[SevenNet-l3i5+D3(BJ) (machine-learned potential)] HfNaNbO6Pb [F-43m]: mean atomic volume = 13.4 Å3/atom
[hybrid DFT (HSE06)] Cl3Cs [R-3m]: theoretical lowest direct band-gap energy E_dir = 4.232 eV
[DFT-PBEsol] ReSTe [F-43m] (remark: doubtful: the gap is so narrow that the bands may be crossed or inverted): theoretical lowest direct band-gap energy E_dir = 0.711 eV
[WC] VRh [P4/mmm]: E_f = -0.38 eV atom⁻¹
[DFT-PBEsol] Y2Pb [P4/nmm], on the lattice of Y2Sb: c44 = 33.73 GPa, Poisson's ratio from the Hill-averaged bulk and shear moduli = 0.266, polycrystalline longitudinal sound velocity = 4.009 km/s, polycrystalline shear wave velocity = 2.265 km/s, Debye characteristic temperature from elastic data = 249.4 K
[hybrid DFT (HSE06)] AgCaPdSn2 [I-4m2]: theoretical E_g = 0.00 eV
[HSE06+D3(BJ)] AsSe [P21/c], +2% uniaxial strain along [010], other dimensions held: theoretical E_g = 1.89 eV [lab value: unstrained AsSe (amorphous): optical gap = 1.55 eV (298 K, glass; edge at 15% transmission, 0.178 cm thick (absorption about 8 cm-1), optical transmission)]
[DFT (LDA)] HfTiSe4 [C2/m]: mean density of states in a window of roughly ±0.2 eV centred on E_F = 0.230 states/eV per atom
[DFT-PBEsol] Cd2ZnS3 [P3m1]: c33 = 116.4 GPa, c44 = 17.29 GPa, Poisson's ratio from the Hill-averaged bulk and shear moduli = 0.358, polycrystalline longitudinal sound velocity = 4.455 km/s, polycrystalline shear wave velocity = 2.095 km/s, Debye characteristic temperature from elastic data = 247.3 K
[DFT (r2SCAN)] NbSe5Ta [Pm]: ρ = 5.577 g/cm3, average nearest-neighbor distance ⟨d_NN⟩ = 2.504 Å, a-axis lattice constant = 5.146 Å, cell parameter along the b axis = 4.984 Å, c lattice constant = 8.177 Å, conventional unit cell angle β = 108.3 deg
[SevenNet-0 (machine-learned potential)] BaRh3Sn2 [P6/mmm]: c44 = 46.05 GPa, Poisson's ratio from the Hill-averaged bulk and shear moduli = 0.325, polycrystalline longitudinal sound velocity = 4.031 km/s, polycrystalline shear wave velocity = 2.054 km/s, Debye characteristic temperature from elastic data = 246.4 K
[DFT (r2SCAN)] Al2MgO4 spinel [Fd-3m]: 589 nm reflectivity = 6.532 %, n(589 nm) = 1.687, k at 589 nm = 0.000, n(193 nm) = 1.992, k at 193 nm = 0.117 [lab value: refractive index = 1.72 (cubic spinel, ceramic)]
[hybrid DFT (HSE06)] LuNi2 Laves phase [Fd-3m]: theoretical E_g = 0.00 eV
[r²SCAN+rVV10] CsCl-type MnNi (remark: doubtful: the cell's symmetry or starting geometry may have kept it from a lower structure): mean atomic volume = 12.1 Å3/atom [lab value: volume = 13.23 Å³/atom (diffraction)]
[r²SCAN+D3(BJ)] CdN3 [P21/c]: theoretical lowest direct band-gap energy E_dir = 1.541 eV
[SevenNet-l3i5 (machine-learned potential)] Ag11Mn3 [C2/m]: minimum optical phonon frequency ω_min at the Γ point (imaginary modes negative) = 36.51 cm-1
[DFT (r2SCAN)] AlAs2In3N2 [Pm]: mean atomic volume = 22.2 Å3/atom
[PET-OMat-S+D3(BJ) (machine-learned potential)] As2O3 [R3m], uniaxial [1-100] strain of -1%: mean atomic volume = 18.0 Å3/atom [lab value: unstrained As2O3 (P21/c): volume = 15.41 Å³/atom (diffraction)]
[hybrid DFT (HSE06)] Au6Hf3TiZr2 [Cmm2]: theoretical E_g = 0.00 eV
[PET-OMAD-S+D3(BJ) (machine-learned potential)] Al2Ca2Te5 [P-3m1], (0001)-plane biaxial strain: +1.6%: strain energy E_s = 3.280 meV/atom, mean in-plane stress σ_∥ (positive = tensile) = 1.040 GPa
[MS0] Au2CaGa4Y [Amm2] (remark: doubtful: it includes the strain energy of another functional's geometry): E_f = -0.76 eV atom⁻¹
[DFT (LDA)] CS14 [R-3m]: CBM effective mass = 0.68 mₑ
[r²SCAN-L] Cl6SiZn [R-3]: CBM effective mass = 0.57 mₑ
[optPBE-vdW] Mg6Rh8ZnCd [Cmmm]: theoretical E_g = 0.00 eV
[r²SCAN+D4] C2F6Hg2O6Se2 [P-1], under 1.5 GPa pressure: mean atomic volume = 14.2 Å3/atom
[DFT-PBEsol] MnO6PbW [P312] (remark: doubtful: two programs disagree under PBEsol): minimum optical phonon frequency ω_min at the Γ point (imaginary modes negative) = 46.80 cm-1
[hybrid DFT (HSE06)] Ti3SiO [Pm-3m]: mean density of states in a window of roughly ±0.2 eV centred on E_F = 0.540 states/eV per atom
[r²SCAN+rVV10] AuPd2SnBi [P3m1]: mean density of states in a window of roughly ±0.2 eV centred on E_F = 0.452 states/eV per atom
[v2-sregTM] GeMnSe4 [P2/m], collinear AFM, moments changing sign from one (001) plane to the next: mean density of states in a window of roughly ±0.4 eV centred on E_F = 0.335 states/eV per atom, max. atomic spin moment m_s = 2.806 μB
[DFT (r2SCAN)] AgCu3Si2Te8Zn2 [C2], (010)-plane biaxial strain: +0.5%: strong optical absorption onset E_onset at 10 μm⁻¹ = 1.474 eV, 589 nm reflectivity = 29.84 %, n(589 nm) = 3.252, k at 589 nm = 0.679, n(193 nm) = 1.705, k at 193 nm = 2.158
[DFT (r2SCAN)] Hf2SiGe [Pmc21]: mean atomic volume = 17.4 Å3/atom
[rSCAN] B4Mo3Pt [Pmmm], uniaxial [100] strain of +1.5%: mean density of states in a window of roughly ±0.2 eV centred on E_F = 0.455 states/eV per atom